First-principles data

Ag2 Au1 S2 in I4/mmm, no. 139 / AM05 (remark: doubtful: it includes the strain energy of another functional's geometry) / formation energy 0.0 eV/atom
Cu2TlInSe4 in I-4, 1 + 1 superlattice / PET-OMat-S (machine-learned potential) / bulk modulus 50 GPa
α-AgGaO2 in R-3m / r2SCAN / volume 12 Å³/atom [experiment: AgGaO2 (Pna21): volume = 13.59 Å³/atom (293 K, diffraction)]
Al2 Cu1 Ru2 in P2/c, no. 13, (2+2) SL / PBEsol / formation energy -0.2 eV/atom
Co1 Mn2 Ni1 Si2 in Pmc21, no. 26, (1+1) SL / PBEsol / volume 11 Å³/atom
Al4 Cu1 Ir1 in Pmmn, no. 59, (2+2) SL / HSE06 / calculated band gap 0.0 eV
Zr2CuAsP in P3m1, 4 + 4 superlattice / SCAN+rVV10 (remark: doubtful: it includes the strain energy of another functional's geometry) / formation energy -1.0 eV/atom
LiAuS in Cmcm / TM (remark: doubtful: it includes the strain energy of another functional's geometry) / formation energy -0.6 eV/atom
Li1 Na1 S4 Sc2 in P3m1, no. 156, (3+3) SL / PBEsol / onset of strong absorption (10 per μm) 2.405 eV / reflectance at 589 nm 29.52 % / refractive index at 589 nm 3.380 / extinction coefficient at 589 nm 0.014 / refractive index at 193 nm 1.703 / extinction coefficient at 193 nm 1.718
B6 Co2 Hf1 Ti1 in Amm2, no. 38, (1+1) SL / PBEsol / density of states within about 0.4 eV of the Fermi level 0.265 states/eV per atom
Ir1 Pb1 Sn1 in P4/nmm, no. 129, (1+1) SL / r2SCAN / formation energy -0.1 eV/atom
MgAl2Se2S2 in P-4, 2 + 2 superlattice / r2SCAN / volume 24 Å³/atom
Ni1 Rh1 Y2 in Pmma, no. 51, (1+1) SL / HSE06 / volume 22 Å³/atom
Ga2 Ni3 Ta1 in P4/mmm, no. 123 / PBEsol / calculated band gap 0.0 eV
Al3SbTe2 in I4/mmm / r2SCAN / density of states within about 0.4 eV of the Fermi level 0.284 states/eV per atom
Rh2AlGa in R-3m, 4 + 4 superlattice / LDA / density of states within about 0.4 eV of the Fermi level 0.401 states/eV per atom
Nb1 S1 Ta1 in P21/m, no. 11, (2+2) SL / GAM / density of states within about 0.4 eV of the Fermi level 0.554 states/eV per atom
Hf1 S4 W1 in Cmm2, no. 35 / LDA / density of states within about 0.4 eV of the Fermi level 0.546 states/eV per atom
Ba2 Mo1 O8 W1 in I-4, no. 82, (1+1) SL / PBEsol (remark: doubtful) / hole mass (harmonic mean over directions) 3.030 m_e
Bi1 Ru1 in Pnma, no. 62 / SevenNet-0 (machine-learned potential) / volume 20 Å³/atom
LaNiGe2 in Cmcm / r2SCAN / lattice constant a 4.325 Å / lattice constant b 16.86 Å / lattice constant c 4.240 Å / density 7.366 g/cm³ / mean distance to the nearest neighbour 2.576 Å / mean distance from Ni to its 5 nearest neighbours 2.408 Å
TaSeS in R-3m, 4 + 4 superlattice / rev-vdW-DF2 / volume 21 Å³/atom
B2 C1 Ni2 Y1 in I4/mmm, no. 139 / PBEsol+DMFT / calculated band gap 0.0 eV [experiment: band gap = 0 eV (a metal, no gap)]
rock-salt VC in Fm-3m / MS2 / volume 9 Å³/atom [experiment: volume = 9.14 Å³/atom (diffraction)]